CsAgNpS3 (Cmcm): theory against experiment

### Volume
| source | value | notes |
|---|---|---|
| PET-OMat-S (machine-learned potential) | 28.16 Å³/atom | calculated |
| r2SCAN+rVV10 | 27.04 Å³/atom | calculated |
| r2SCAN | 27.88 Å³/atom | calculated |
| PBEsol | 26.12 Å³/atom | calculated |
| lab | 26.86 Å³/atom | 100 K, diffraction |